DFT results

- Ba3GeO [Pnma], (100) surface, 15.1 Å film: SOGGA (remark: doubtful: the gap is so narrow that the bands may be crossed or inverted) calculated band gap 0.11 eV; vs expt.: Ba3GeO (Pnma): optical gap 0.58 eV (at an unstated temperature, by diffuse reflectance, on a polycrystal)
- CsKS2 [P-62m]: r²SCAN calculated band gap 1.93 eV